First-principles data

Hf2MoTiN2 [Amm2] / r2SCAN+D3(BJ) / V/N 13.6 Å3/atom
Be2CdZnTe2Se2 [Pmm2] / r2SCAN meta-GGA / static dielectric constant 9.8
GeSi2N4 [Fd-3m], under an applied pressure of 7.5 GPa / PBEsol+D3(BJ) / theoretical electronic band gap 3.33 eV
ordered Sn0.5Ge0.5O2 [I-4m2], under an applied pressure of 20 GPa / DFT (PBEsol) / V/N 11.0 Å3/atom
kesterite-type Cu2ZnSnSe4 / r2SCAN+SOC / ΔH_f -0.47 eV per atom [measured: formation enthalpy = -392 kJ/mol (calorimetry of direct synthesis from the elements)]
SrCaNb2B8 [Immm] / r2SCAN meta-GGA / V/N 10.8 Å3/atom
ordered Mg0.75Hg0.25O [P-6m2] / DFT-LDA / V/N 12.5 Å3/atom
ScPtAs [F-43m] / DFT (PBEsol) (remark: without LO-TO splitting) / highest phonon wavenumber at q = 0 (without LO–TO splitting) 245 cm⁻¹
alpha-SnS, under an applied pressure of 1 GPa / optB88-vdW / theoretical electronic band gap 0.82 eV [measured: SnS (alpha-SnS, orthorhombic Pnma) at ambient pressure: band gap = 1.05 eV]
PdSn2 [Fm-3m], +3% uniaxial strain along [001], other dimensions held / PET-OMAD-S (machine-learned potential) (remark: without LO-TO splitting) / highest phonon wavenumber at q = 0 (without LO–TO splitting) 131 cm⁻¹
AlB2 [P6/mmm], -1.2% uniaxial deformation along [11-20] / r2SCAN meta-GGA / lattice parameter c 3.261 Å / mass density 3.221 g/cc / nearest-neighbor distance averaged over all atoms 1.932 Å / d_min(B–first shell) 1.715 Å / maximum distance from B to its first-shell neighbors 1.730 Å / average transverse strain 0.077 % [measured: unstrained AlB2 (P6/mmm): a = 3.006, c = 3.254 Å (295 K, powder XRD), density = 3.19 g/cm³ (298 K)]
Ba2AlGa3O8 [P1] / DFT (PBEsol) / average ε_∞ 3.382 / mean long-wavelength refractive index 1.839
hexagonal diamond Si / SCC-DFTB (tight binding) (remark: without LO-TO splitting) / highest phonon wavenumber at q = 0 (without LO–TO splitting) 508 cm⁻¹ [measured: highest zone-centre phonon = 516 cm⁻¹ (4-layer polytype, powder, Raman at room temperature)]
ZrNiCuIn [F-43m] / HSEsol / theoretical electronic band gap 0.00 eV
Sc2Ti3Ir [R-3m] / DFT (PBEsol) (remark: without LO-TO splitting) / highest phonon wavenumber at q = 0 (without LO–TO splitting) 318 cm⁻¹
HfMo5Ga2 [P-4m2] / HSE06 hybrid DFT / bulk elastic modulus 221 GPa